Crystal	Symmetry	System	Theory	Remark	Result	experiment
Pb3Ge5	P3m1, trigonal	-	PET-OMat-S (machine-learned potential)	-	energy of formation 0.22 eV per atom	-
wurtzite ZnO	-	pressurized to 5 GPa	PBE	doubtful	mean electronic relative permittivity 5.294	ZnO (wurtzite, P63mc) at ambient pressure: electronic permittivity = 3.75
Sc2AlN3	I4/mmm, tetragonal	-	PBE	-	bulk modulus 202 GPa	-
VGaO4	Cmmm, orthorhombic	-	vdW-DF-C09	-	volume 10.0 Å³ per atom	-
Sr2OCl2	Cmmm, orthorhombic	-	HSE06@PBE	-	calculated band gap 5.07 eV	-
BiBe2Br	P3m1, trigonal	using the Be2BiI cell parameters	PBE+D3(BJ)	-	calculated band gap 0.00 eV	-
NiRuGe4	R-3m, rhombohedral	-	PET-OMAD-S (machine-learned potential)	-	volume 15.8 Å³ per atom	-
GeSb2SeTe3	R3m	+1.6% biaxial strain in the (0001) plane, other dimensions held	rev-vdW-DF2	-	energy relative to the unstrained cell 4.531 meV/atom; mean in-plane stress, positive in tension 1.542 GPa	-
TiMgO3	P4mm, tetragonal	pressurized to 5 GPa	PBEsol	-	volume 11.4 Å³ per atom	TiMgO3 (R-3) at ambient pressure: volume = 10.25 Å³/atom (diffraction)
NbWCN	I-4m2, tetragonal	-	PBEsol	-	density 12.08 g/cm³; mean distance to the nearest neighbour 2.168 Å; lattice constant a 4.364 Å; lattice constant c 8.742 Å; mean distance from the Nb site to its 6 nearest neighbours 2.191 Å	-
Zn2MgTe3	P3m1, trigonal	(11-20) biaxial strain, ε = +0.8%	r²SCAN	-	volume 30.5 Å³ per atom	-
ordered Sn0.5Ge0.5Se2	P-3m1, trigonal	(0001) biaxial strain, ε = -1%	r²SCAN+D3(BJ)	-	lattice constant a 3.675 Å; lattice constant c 12.44 Å; density 5.787 g/cm³; mean distance to the nearest neighbour 2.626 Å; shortest distance from Se to its first shell of neighbours 2.581 Å; longest distance from Se to its first shell of neighbours 2.672 Å	-